Mn2MgGeO6 in R3
functional: r2SCAN
net magnetic moment: 0.20 μB per atom

Ir3Co13 in Cmm2
functional: PBEsol
net magnetic moment: 1.25 μB per atom

Pt3Co in C2/m, parallel (FM) spin order
functional: AM05
net magnetic moment: 0.68 μB per atom
observed: Co0.25Pt0.75 (Pm-3m): saturation moment per atom = 0.7 μB

CoIr2W in I4/mmm
functional: r2SCAN
net magnetic moment: 0.46 μB per atom

CuNi2Pd4Co in P4mm
functional: PBEsol
net magnetic moment: 0.58 μB per atom

Zr2TiCu3 in P4/mmm
functional: HSEsol
net magnetic moment: 0.49 μB per atom

CuCr4AlSe8 in F-43m, +1% uniaxial strain along [110]
functional: LDA
net magnetic moment: 0.85 μB per atom

MoAlF6 in Fm-3m
functional: r2SCAN
net magnetic moment: 0.38 μB per atom

Pt4CoAl5 in P4/mmm, +4.5% shear strain between [001] and [100]
functional: BLYP
net magnetic moment: 0.07 μB per atom

Pd5MnSb in P4/mmm
functional: r2SCAN
net magnetic moment: 0.66 μB per atom

NdSH in P4/nmm
functional: PBEsol
net magnetic moment: 1.01 μB per atom

CoRu9 in P-6m2
functional: r2SCAN
net magnetic moment: 0.18 μB per atom